Computed values

Compound & Space group & System & Functional & Result & measured \\
\hline
BaCaS2 & Pmmn & - & DFT (r2SCAN) & ρ_calc 3.57 g/cc; ΔE vs. competing phases 63 meV per atom; cohesive energy (E_coh) 4.89 eV atom⁻¹ & - \\
tetragonal FeGe₂ & P4/mmm, tetragonal & double counting: fixed, bands: pbesol, kelvin: 600 & PBEsol+DMFT at 600 K with a fixed double counting, paramagnetic & paramagnetic DMFT band gap 0.0 eV; m*/m_DFT from DMFT 1.90; Sommerfeld parameter γ per f.u. in dynamical mean-field theory (DMFT) 10.0 mJ/(mol K²); largest persistent on-site moment along one axis in the paramagnetic DMFT solution 0.60 μ_B; largest DMFT instantaneous on-site magnetic moment (z component) 1.81 μ_B & FeGe2 (I4/mcm): band gap = 0 eV (metallic, no gap) \\
Ag2InSbO6 & P-1 & - & r2SCAN+rVV10 & magnetic moment per atom 0.00 Bohr magnetons per atom & - \\
BiMnO2F & Cc & - & r2SCAN+rVV10 & maximum local magnetic moment 4.01 μ_B; net magnetization 0.00 T; E(lowest non-FM order) − E(FM) -50 meV per magnetic atom & - \\